{"compound": "LiF", "space_group": "Cmc2₁", "method": "DFT (r2SCAN)", "mean atomic volume [Å³ per atom]": 10.0, "experimental value": "LiF (Fm-3m): volume = 8.17 Å³/atom (diffraction)"}
{"compound": "Nb₂BN", "space_group": "R3̄m", "method": "DFT (r2SCAN)", "volumetric mass density [g cm⁻³]": 7.72, "formation energy with respect to competing phases [meV atom⁻¹]": 204, "E_coh [eV atom⁻¹]": 6.83, "electronic density of states at the Fermi level N(EF) [per eV per atom]": 0.40, "experimental value": "Nb2BN (orthorhombic, Cmcm): density = 7.85 g/cm³ (powder, X-ray density, nitrogen-deficient Nb2BN(1-x), X-ray diffraction)"}
{"compound": "BaCaP₂", "space_group": "R3̄m", "method": "DFT (r2SCAN)", "ΔEf [eV atom⁻¹]": -0.84}
{"compound": "GaSe", "space_group": "C2/m", "method": "r2SCAN+rVV10, averaged at 300 K", "⟨mh*⟩ [m0]": 0.33, "experimental value": "GaSe (phase not stated): hole mass = 0.5 m_e (density-of-states, approximate value, p-type, Hall constant)"}
{"compound": "K₂Al₂As₂O₇", "space_group": "R3̄m", "method": "DFT (r2SCAN)", "ω_max(Γ) without LO-TO splitting [cm-1]": 1078, "strongest IR peak wavenumber [cm-1]": 716, "IR intensity ratio I_max/ΣI [%]": 58, "band strength A of the most intense infrared absorption [km/mol per formula unit]": 4152, "summed intensity of all IR-active modes per unit volume [km/mol per Å³]": 32.86}
{"compound": "NaHgSe", "space_group": "C2/m", "method": "DFT (r2SCAN)", "volumetric mass density [g cm⁻³]": 5.85, "E_coh [eV atom⁻¹]": 2.07}
{"compound": "Li₃YBr₆", "space_group": "C2/m", "method": "hybrid DFT (HSE06)", "calculated smallest direct gap [eV]": 5.29}
{"compound": "BiScO₃", "space_group": "R3c", "method": "DFT (r2SCAN)", "mean atomic volume [Å³ per atom]": 13.8, "experimental value": "BiScO3 (C2): volume = 13.73 Å³/atom (diffraction)"}
{"compound": "NaIrSn₄", "space_group": "I4/mcm", "method": "DFT (r2SCAN)", "volumetric mass density [g cm⁻³]": 7.75, "formation energy with respect to competing phases [meV atom⁻¹]": 64, "E_coh [eV atom⁻¹]": 3.72, "electronic density of states at the Fermi level N(EF) [per eV per atom]": 0.22}
{"compound": "SrCaCu₄Ga₂", "space_group": "R3̄m", "method": "r2SCAN+rVV10", "calculated energy gap [eV]": 0.00}
{"compound": "BiThSe", "space_group": "P4/nmm", "method": "r2SCAN+rVV10", "flat-surface absorptance averaged over the solar spectrum [%]": 49, "plasmonic quality factor −ε1/ε2 at 633 nm": 0.00, "reflectivity R(λ = 633 nm) [%]": 38}
{"compound": "CaMgP₂Se₆", "space_group": "R3", "method": "DFT (r2SCAN)", "high-frequency relative permittivity": 5.71}